When the TaC-gated stack (high-k: 2.5 nm HfO2, IL: 0.5 nm SiO2) incorporating 3 N (O plane) and 1 Mo (contact plane) is calculated with Tsu-Esaki tunnelling with the PBEsol/HSE06 barrier and PBEsol band mass, the log10 of the gate leakage current density is -4.64 A/cm².
We ran DFT-r2SCAN on HgAl2S4 [Fd-3m, no. 227] and found that its magnetic moment is 0.0 μB/atom.
When CaO2 [C2/c, no. 15] is calculated with DFT-r2SCAN, the atomic volume is 13 A^3/atom.
We ran VASP (PBEsol) on aluminum-doped 4H-SiC with a doping concentration of 10^18.6 cm⁻³, grown at 2200 °C, an anion share of 1 and a hydrogen pressure of 10^−1 bar (remark: hydrogen from H2 or its compound with the anion, whichever gives it the lower chemical potential; in holes, at the solubility limit) and found that its log₁₀(doping limit/cm⁻³) is 20.70.
When LiRuGe [R-3m] is calculated with DFT-r2SCAN, the atomic volume is 17 A^3/atom.
We ran B3LYP-D3(BJ) on HF with added CF₃CO₂H (10000 Pa, 250 °C) (remark: the pressure is the additive's, beside 1,000 Pa of HF) and found that its energy of the helper-mediated transition state (TS) on nitride is -0.45 eV and its energy of the helper-assisted saddle point on oxide is 0.26 eV.
We ran mTASK on Fe2TiSi [Fm-3m] and found that its computed mTASK band gap is 0.98 eV. Measurements on Fe2TiSi (full Heusler L2_1, Fm-3m) find a band gap of 0.4 eV (film, 300 K, optical absorption).
When magnesium-doped AlN with a dopant concentration of 10^16.2 cm⁻³, annealed at 850 °C after growth at 900 °C, an anion share of 1 and a hydrogen partial pressure of 10^0 bar is calculated with VASP (PBEsol with hybrid band edges) (remark: hydrogen from H2 or its compound with the anion, whichever gives it the lower chemical potential), the acceptor level measured from the valence-band edge is 1.22 eV.
We ran DFT-r2SCAN on Co2TaSn [Fm-3m] and found that its magnetic moment is 0.7 μB/atom.
When CdGaI3 [P-31m, no. 162] is calculated with r2SCAN+rVV10, the ΔH_f is -0.4 eV per atom.
We ran DFT-r2SCAN on a H interstitial (H_i) in Ho2Ni2Al [Immm, no. 71] (remark: 4f moments left out) and found that its binding energy of a single interstitial H atom is 0.41 eV, its excess volume of the cell with one added H atom over the pristine cell is 3.6 Å3 and its change in the cell's net magnetic moment due to a single hydrogen interstitial is 0.00 μ_B.
When CuAlSeS [Pmc21, no. 26] is calculated with DFT-HSE06, the computed E_gap is 2.3 eV.
We ran DFT-r2SCAN on Na3Tb3ThCl16 [C2, no. 5] (remark: 4f levels left out) and found that its computed E_gap is 4.2 eV.
We ran r2SCAN+rVV10 on Ba4Ge4H [Pmmn, no. 59] and found that its atomic volume is 30 A^3/atom.
We ran PET-MAD, on a structure that it relaxed and DFT didn't on the (101) surface of Rh3Te4 [C2/m] and found that its E_ads(H) (MLIP relaxation and energy) is 0.11 eV, its adsorption energy E_ads of CO (structure optimized and energy computed with a machine-learning interatomic potential) is -1.33 eV and its difference in adsorption energies (H minus CO) from geometry optimisation with a machine-learned force field is 1.44 eV.
When Al40Ga6In2N48 doped with carbon is calculated with HSE (32% exact exchange), the energy referenced to the fully relaxed bulk binaries is 30 meV per cation.
When BiZr2F11 [Pba2, no. 32] is calculated with DFT-r2SCAN, the STH binding energy is 1.56 eV and the self-trapped hole level depth is 4.27 eV.
When an Y substitutional on Th (Y_Th) in ThO2 [Fm-3m, no. 225] is calculated with the study of a defect (r2SCAN, against HSE06's band edges), the formation energy of the defect with the Fermi level at mid-gap, under growth conditions that favour it is -0.59 eV.
We ran our DFT code (r2SCAN) on arsenic-doped ZnTe with a dopant concentration of 10^20.15 cm⁻³, annealed at 450 °C after growth at 1000 °C, an anion share of 0.2 and a hydrogen partial pressure of 10^−1 bar and found that its log10 of the hole concentration in cm⁻³ is 20.15, its log10 of the solubility limit in cm⁻³ is 20.50 and its supersaturation expressed as a chemical potential difference is -0.220 eV.
When SrBr2 [Pnma, no. 62] is calculated with DFT-HSE06, the computed direct gap E_g^dir is 5.69 eV.
When NaMgVO4 [Pnma] (ion: Cr3+, site: Mg) is calculated with NEVPT2, the Cr³⁺ ⁴T2 band energy is 1.85 eV and the position of the Cr³⁺ ⁴T_1(⁴F) absorption band is 2.87 eV.
We ran DFT-r2SCAN on CsMnO4 [F-43m, no. 216] and found that its ΔH_f is -1.6 eV per atom.
When the +2% strained surface with H-Si(NH)-O-Si(O)(O)-OCH3 dimers is calculated with VASP (PBE, initial state), the N 1s XPS peak shift is -0.44 eV and the Si 2p XPS shift of the right-hand atom is 1.55 eV.
When Si: the Si(001) surface with 2 B, 1 Si and 3 H added, structure b8f558 is calculated with DFT-r2SCAN, the energy change from the start is -7.84 eV.
When PrRuSn [Pnma, no. 62] is calculated with DFT-r2SCAN, the density ρ is 8.70 g/cm3, the formation energy ΔE_cp relative to the most competing phases is 58 meV/atom and the electronic DOS g(E_F) is 0.58 per eV per atom.
When UAs [R-3m, no. 166] is calculated with DFT-r2SCAN, the density ρ is 10.12 g/cm3, the formation energy ΔE_cp relative to the most competing phases is -245 meV/atom, the cohesive energy per atom is 5.37 eV per atom and the electronic DOS g(E_F) is 0.57 per eV per atom. In the lab, UAs (Fm-3m) shows a cohesive energy of 1046 kJ/mol (heats of formation). In the lab, UAs (face-centred cubic, Fm-3m) shows a density of 10.77 g/cm³.
When spinel ZnAl2S4 (start: r²SCAN) is calculated with G₀W₀@r2SCAN, the G0W0-corrected r2SCAN minimum direct band gap is 3.99 eV and the energy difference between the lowest direct and fundamental quasiparticle gaps (G₀W₀, r²SCAN starting point) is 0.03 eV.
We ran r2SCAN+rVV10 on SrBe2S3 [Cmcm] and found that its computed direct gap E_g^dir is 3.35 eV.
We ran HSE06+D3 on YOAt [C2/m, no. 12] and found that its atomic volume is 26 A^3/atom.
When germanium (dopant: gallium, concentration: 10^19.84 atoms/cm³, growth temperature: 700 °C) is calculated with VASP (PBEsol with hybrid band edges) (remark: an upper limit), the log10 of the compensating charge concentration in cm⁻³ is 12.
We ran r2SCAN+D4 on Zn3SbI3 [Amm2, no. 38] and found that its density ρ is 4.95 g/cm3 and its formation energy ΔE_cp relative to the most competing phases is 8 meV/atom.
When NaBaVO4 [P3m1] is calculated with DFT-r2SCAN, the magnetic moment is 0.0 μB/atom.